Simulation summary

At the HSE level, AgIn5Te8 [P-42m] shows a calculated bandgap energy of 1.11 eV. As measured, it has a band gap of 1.11 eV (optical).

At the r2SCAN+D4 level, TiSeBr [P21/m] shows a bulk modulus of 24 GPa.

According to optB86b-vdW, SnF4 [I4/mmm] has a magnetization M of 0.00 μB/atom.

According to TASK, CsZnBr3 [C2/m] has a calculated bandgap energy of 5.81 eV.